{"compound": "RuCoAl2", "space_group": "Cmmm, #65", "method": "HSE", "average volume per atom [Å³ per atom]": 12}
{"compound": "AgAlS2 (silver aluminium sulfide)", "space_group": "Pna21, #33", "expt.": "AgAlS2 (P3m1): volume 18.14 Å³/atom (diffraction)", "method": "PET-MAD-S 1.6 (machine-learned potential)", "average volume per atom [Å³ per atom]": 21}
{"compound": "Pb6S5Te", "space_group": "C2/m, #12", "method": "HSE", "average volume per atom [Å³ per atom]": 28}
{"compound": "SrGeF6 (strontium hexafluorogermanate)", "space_group": "Immm, #71", "method": "GGA-PBEsol", "average volume per atom [Å³ per atom]": 19}
{"compound": "HgSiO3", "space_group": "R-3c, #167", "method": "MACE-MPA-0 (machine-learned potential)", "average volume per atom [Å³ per atom]": 10}
{"compound": "RaCd2P2", "space_group": "I4/mmm, #139", "method": "r²SCAN", "average volume per atom [Å³ per atom]": 26}
{"compound": "Ir2PbGe", "space_group": "Pmc21, #26", "method": "DFT-LDA", "average volume per atom [Å³ per atom]": 18}
{"compound": "rocksalt cadmium oxide", "expt.": "volume 12.95 Å³/atom (diffraction)", "method": "HSEsol", "average volume per atom [Å³ per atom]": 13}
{"compound": "Ca2Ni6Cu3Ag", "space_group": "Imm2, #44", "method": "r²SCAN", "average volume per atom [Å³ per atom]": 14}
{"compound": "Ta4Re3Ir", "space_group": "Pmmm", "method": "r²SCAN", "average volume per atom [Å³ per atom]": 16}
{"compound": "AlGaNb2O8", "space_group": "P-1, #2", "method": "MACE-MPA-0 (machine-learned potential)", "average volume per atom [Å³ per atom]": 11}
{"compound": "Mg2V2O7 (magnesium pyrovanadate)", "space_group": "C2/m, #12", "expt.": "Mg2V2O7 (P-1): volume 12.13 Å³/atom (diffraction)", "method": "GGA-PBEsol", "average volume per atom [Å³ per atom]": 12}
{"compound": "In2AsBi", "space_group": "I-42d", "method": "GGA-PBEsol", "average volume per atom [Å³ per atom]": 33}
{"compound": "NaAlSe2", "space_group": "I-42d, #122", "expt.": "NaAlSe2 (C2/c): volume 24.88 Å³/atom (diffraction)", "method": "HSE", "average volume per atom [Å³ per atom]": 26}
{"compound": "InGa5Sb3Bi3", "space_group": "Pmm2, #25", "method": "r²SCAN", "average volume per atom [Å³ per atom]": 31}
{"compound": "Mg2MnI6", "space_group": "P-31m, #162", "method": "r2SCAN+rVV10", "average volume per atom [Å³ per atom]": 34}